{"formula": "InZrTaN4", "sg": "Pnma", "xc": "DFT-r2SCAN", "calculated band gap [eV]": 0.87}
{"formula": "magnesium scandium sulfide", "sg": "Pbam, no. 55", "xc": "DFT-HSE06", "calculated band gap [eV]": 1.69, "lab value": "MgSc2S4 (Fd-3m): band gap 3.0 eV (powder, 300 K, optical)"}
{"formula": "GaPtSi2", "sg": "C2/m, no. 12", "xc": "DFT-r2SCAN", "calculated band gap [eV]": 0.00}
{"formula": "Co4NiRh", "sg": "P-6", "xc": "DFT-r2SCAN", "calculated band gap [eV]": 0.00}
{"formula": "Al3Mg3N5", "sg": "P2/m, no. 10", "xc": "GW (G₀W₀@r²SCAN)", "calculated band gap [eV]": 3.99}
{"formula": "Fe3Ti2SiO10", "sg": "P1", "xc": "r²SCAN+U", "calculated band gap [eV]": 0.71}
{"formula": "VMnBO4", "sg": "Pnma, no. 62", "xc": "DFT-HSE06", "calculated band gap [eV]": 2.52}
{"formula": "Nb3YO6", "sg": "R32, no. 155", "xc": "DFT-HSE06", "calculated band gap [eV]": 2.08}
{"formula": "VHfF6", "sg": "Fm-3m, no. 225", "xc": "DFT-HSE06", "calculated band gap [eV]": 3.87}
{"formula": "iron(II,III) oxide", "sg": "Pmma, no. 51", "xc": "r²SCANh", "calculated band gap [eV]": 0.00}
{"formula": "WCoN2", "sg": "Cmcm, no. 63", "xc": "DFT-HSE06", "calculated band gap [eV]": 0.60}
{"formula": "RbLi(NO3)2", "sg": "P21", "xc": "DFT-HSE06", "calculated band gap [eV]": 5.31}
{"formula": "TiV2C", "sg": "P4/nmm", "xc": "DFT-r2SCAN", "calculated band gap [eV]": 0.00}
{"formula": "boron subarsenide (B6As)", "xc": "DFT-HSE06", "calculated band gap [eV]": 3.40, "lab value": "band gap 3.47 eV (0 K, photoluminescence at 8-294 K)"}
{"formula": "Hf2SrO5", "sg": "Cmmm, no. 65", "xc": "DFT-r2SCAN", "calculated band gap [eV]": 3.91}
{"formula": "BiB4N4", "sg": "P-3", "xc": "DFT-HSE06", "calculated band gap [eV]": 0.00}
{"formula": "PdCoSrP2", "sg": "C2/m, no. 12", "xc": "DFT-r2SCAN", "calculated band gap [eV]": 0.00}
{"formula": "Fe2Mn5S8", "sg": "Aea2, no. 41", "xc": "DFT-HSE06", "calculated band gap [eV]": 1.69}
{"formula": "DyK3F6", "sg": "P6_3/mmc, no. 194", "xc": "DFT-HSE06", "remark": "4f levels left out", "calculated band gap [eV]": 6.19}
{"formula": "TiRuO4", "sg": "P2/c", "xc": "DFT-r2SCAN", "calculated band gap [eV]": 0.44}
{"formula": "FeP2TeO8", "sg": "P-1, no. 2", "xc": "r²SCAN+U", "calculated band gap [eV]": 2.57}
{"formula": "B2O3", "sg": "Fdd2", "xc": "DFT-HSE06", "calculated band gap [eV]": 8.65, "lab value": "B2O3 (amorphous): optical gap 7.2 eV"}
{"formula": "Ba5B3O9Cl", "sg": "C222_1, no. 20", "xc": "DD-RSH-CAM with spin-orbit coupling", "calculated band gap [eV]": 7.34}
{"formula": "yttrium scandate", "sg": "P6_3cm, no. 185", "xc": "DFT-HSE06", "calculated band gap [eV]": 4.87, "lab value": "YScO3 (amorphous): band gap 6.0 eV (film)"}
{"formula": "ScSb3S6", "sg": "C2/m", "xc": "r²SCAN+rVV10", "calculated band gap [eV]": 1.17}
{"formula": "Mn2BeLi5N3S", "sg": "Pc, no. 7", "xc": "DFT-r2SCAN", "calculated band gap [eV]": 1.24}
{"formula": "Co9MnZrTm5Si2", "sg": "P6_3mc, no. 186", "xc": "DFT-r2SCAN", "remark": "4f levels left out", "calculated band gap [eV]": 0.00}
{"formula": "MgBaSbBr", "sg": "P4/nmm, no. 129", "xc": "DFT-HSE06", "calculated band gap [eV]": 1.45}
{"formula": "RuGd3O6", "sg": "P2_1/c, no. 14", "xc": "DFT-HSE06", "calculated band gap [eV]": 2.08}
{"formula": "MgZn3S4", "sg": "C2", "xc": "DFT-HSE06", "calculated band gap [eV]": 3.02, "lab value": "Zn0.75Mg0.25S (alloy, P63mc): band gap 3.95 eV (film, 300 K, optical transmission)"}
{"formula": "VNi3O5", "sg": "R-3m, no. 166", "xc": "r²SCAN+U", "calculated band gap [eV]": 1.44}
{"formula": "FeMn2LiTe4", "sg": "I-42m, no. 121", "xc": "DFT-HSE06", "calculated band gap [eV]": 1.32}